Crystal	Symmetry	Functional	Remark	Result	experiment
thallium(III) oxide	Ia-3, cubic	r²SCAN+rVV10	-	energy required to separate the solid into free neutral atoms 3.49 eV per atom	cohesive energy 3.12 eV per atom (heats of formation)
mercury indium sulfide	Fd-3m, cubic	r²SCAN, corrected for spin-orbit coupling	-	theoretical E_g 0.9 eV	band gap 2.0 eV (spinel, 300 K, direct, optical)
Al1 N3 Ti4	P63/mmc, hexagonal	r²SCAN+rVV10	-	rigidity modulus μ of the isotropic aggregate 166 GPa; polycrystalline elastic modulus E 397 GPa; orientation-averaged Poisson's ratio 0.194; C11 444 GPa; C12 110 GPa; C13 110 GPa	shear modulus 127 GPa (polycrystal, 295 K, ultrasonic pulse-echo), Young's modulus 310 GPa, Poisson's ratio 0.22
magnesium oxide	-	hybrid DFT (HSE06)	without LO-TO splitting	ω_max(Γ) 393 cm⁻¹	highest zone-centre phonon 396 cm⁻¹ (rocksalt, single crystal, 300 K, infrared spectroscopic ellipsometry)